First-principles data

Task: estimate the r²SCAN+rVV10 result for Rb2AuSbS4 (Pbcm).
Answer: calculated direct gap Eg^dir 1.79 eV and calculated band gap in the presence of spin-orbit coupling 1.70 eV

Task: estimate the HSE06 result for C12H8Br2N4Ni (Fdd2).
Answer: calculated direct gap Eg^dir 3.39 eV

Task: estimate the HSE06 result for K2MnCl6 (Fm-3m).
Answer: calculated direct gap Eg^dir 2.03 eV

Q: What does GW (G₀W₀@r²SCAN) give for La2Ti2O7 (Cmc21)?
A: The calculated direct gap Eg^dir is 4.94 eV, the Z_VBM is 0.75, the spectral weight of the quasiparticle peak at the CBM is 0.76, the calculated band gap in the presence of spin-orbit coupling is 4.79 eV and the calculated spin-orbit-corrected direct band-gap energy is 4.92 eV.
Measurements on La2Ti2O7 (P21) find an optical gap of 4.0 eV. Measurements on La2Ti2O7 (monoclinic perovskite, P21) find a band gap of 3.8 eV.

Q: What does HSE06 give for Tl2Ti2O7 (C2/m)?
A: The calculated direct gap Eg^dir is 3.24 eV, the calculated band gap in the presence of spin-orbit coupling is 3.15 eV and the calculated spin-orbit-corrected direct band-gap energy is 3.25 eV.

Q: What does r2SCAN give for Ho3CuSnS7 (P63) (remark: 4f levels left out)?
A: The calculated direct gap Eg^dir is 1.81 eV, the calculated band gap in the presence of spin-orbit coupling is 1.80 eV and the calculated spin-orbit-corrected direct band-gap energy is 1.80 eV.

Task: estimate the HSE06 result for NaLi2Cl3 (I4/mmm).
Answer: calculated direct gap Eg^dir 7.15 eV and calculated band gap in the presence of spin-orbit coupling 7.11 eV

Task: estimate the HSE06 result for FrAuPaTe3 (Cmcm).
Answer: calculated direct gap Eg^dir 1.65 eV

Task: estimate the HSE06 result for CrSe2 (R3m).
Answer: calculated direct gap Eg^dir 0.71 eV
Experimentally, CrSe2 (1H (trigonal prismatic) monolayer, P63/mmc) has a band gap of 0.75 eV (monolayer, film, nanostructure, scanning tunneling spectroscopy).

Q: What does r²SCAN+U give for CaNi(CO3)2 (R-3)?
A: The calculated direct gap Eg^dir is 4.43 eV.

Task: estimate the r²SCAN+rVV10 result for BaPb4Cl10 (R-3m).
Answer: calculated direct gap Eg^dir 4.17 eV and calculated band gap in the presence of spin-orbit coupling 3.09 eV

Q: What does HSE06 give for Sb(SO4)F3 (P212121)?
A: The calculated direct gap Eg^dir is 5.03 eV, the calculated band gap in the presence of spin-orbit coupling is 5.03 eV and the calculated spin-orbit-corrected direct band-gap energy is 5.03 eV.

Q: What does HSE06 give for Cs3KCd2Sn2 (Pm)?
A: The calculated direct gap Eg^dir is 0.69 eV, the calculated band gap in the presence of spin-orbit coupling is 0.66 eV and the calculated spin-orbit-corrected direct band-gap energy is 0.69 eV.

Q: What does HSE06 give for CuAlZrS4 (Imma)?
A: The calculated direct gap Eg^dir is 0.87 eV, the calculated band gap in the presence of spin-orbit coupling is 0.86 eV and the calculated spin-orbit-corrected direct band-gap energy is 0.86 eV.

Task: estimate the r²SCAN+rVV10 result for BaGeTe3 (C2/m).
Answer: calculated direct gap Eg^dir 0.64 eV and calculated band gap in the presence of spin-orbit coupling 0.49 eV

Q: What does HSE06 give for NaLiAl2Te4 (I-4)?
A: The calculated direct gap Eg^dir is 3.22 eV, the calculated band gap in the presence of spin-orbit coupling is 3.00 eV and the calculated spin-orbit-corrected direct band-gap energy is 3.00 eV.